Calculated properties

Within LAK, WTaIrPt [Pmm2] (at a pressure of 12 GPa) is found to have a N(E) within ~0.2 eV of EF of 0.588 states/eV per atom and a mean Fermi speed of 4.563 10⁵ m/s.

HfSnO₄ [Cmmm] (under +1.5% shear between [010] and [001]) was studied in DFT (PBEsol), where its lowest zone-centre optic mode frequency (negative when imaginary) equals 119.0 cm⁻¹.

t-Te was studied in PBE+D3(BJ) (remark: doubtful), where its mean distance to the closest neighbouring atom equals 2.909 Å, its minimum first-shell distance around Te equals 2.909 Å and its largest Te–ligand distance in the first coordination shell equals 2.909 Å.

SrAl₄ [I4/mmm] was studied in DFT (PBEsol), where its volume per atom equals 21.8 Å3/atom.

Within CHGNet 0.3.0 (machine-learned potential), Hf₂Ti₃N₅ [R-3m] (biaxially strained by +1% in the (0001) plane) is found to have an energy relative to the unstrained structure of 1.530 meV atom⁻¹ and an average of the two in-plane principal stresses (tension taken as positive) of 2.385 GPa.

Within MACE-MPA-0 (machine-learned potential), HfSi₂O₆ [C2/c] is found to have a bulk modulus B0 of 95 GPa.

TiTa₃Co₈ [P3m1] (+0.75% [0001] uniaxial strain) was studied in DFT (PBEsol), where its volume per atom equals 12.1 Å3/atom.

zinc-blende SiGe [F-43m] (+1% [111] uniaxial strain) was studied in DFT (PBEsol) (remark: without LO-TO splitting), where its top zone-centre optical mode equals 408 cm⁻¹. When Si0.5Ge0.5 (diamond-type random alloy, Fd-3m) is measured, the highest zone-centre phonon is 490 cm⁻¹ (film, 300 K, Raman scattering).

Within DFT (PBE), TiVGe₂Si₂ [F222] (+1.6% [100] uniaxial strain) is found to have a N(E) within ~0.2 eV of EF of 0.378 states/eV per atom, an energy relative to the unstrained structure of 2.992 meV atom⁻¹ and a uniaxial stress (+ tensile, − compressive) of 4.030 GPa.

InAl₂P₂As [P3m1] was studied in SevenNet-l3i5 (machine-learned potential), where its enthalpy of formation equals -0.44 eV per atom.

Within revPBE, HgSiBi2 [P3m1] (at 6 GPa) is found to have a N(E) within ~0.2 eV of EF of 0.466 states/eV per atom and a mean Fermi speed of 5.210 10⁵ m/s.

Within DFT (PBEsol), Fe₃PdN [Pm-3m] (biaxially strained by +3% in the (001) plane) (remark: doubtful) is found to have an energy relative to the unstrained structure of 22.32 meV atom⁻¹.

alpha-Si₃N₄ was studied in DFT-LDA (remark: doubtful: it includes the strain energy of another functional's geometry), where its enthalpy of formation equals -1.48 eV per atom. Experimentally, it has a formation enthalpy of -828.9 kJ/mol (α).

Co2Cu3Al2 [R3m] was studied in EAM (force field), where its G_Hill equals 30.29 GPa, its VRH Young's modulus equals 81.15 GPa, its single-crystal elastic constant C11 equals 131.6 GPa, its single-crystal elastic constant C12 equals 60.94 GPa, its single-crystal elastic constant C13 equals 49.99 GPa and its single-crystal elastic constant C33 equals 177.2 GPa.

Within DFT (PBE), GeSi₂ [I-4m2] (+2% [001] uniaxial strain) is found to have an a-axis length of 3.910 Å, a cell parameter along the c axis of 16.96 Å, a crystal density of 3.299 g/cm3, a mean distance to the closest neighbouring atom of 2.405 Å, a minimum first-shell distance around Si of 2.388 Å and a largest Si–ligand distance in the first coordination shell of 2.427 Å.

Within r2SCAN meta-GGA, SnHgSeTe [Pmm2] (+4.5% uniaxial strain along [010]) is found to have an avg. transverse strain εT of -1.623 %.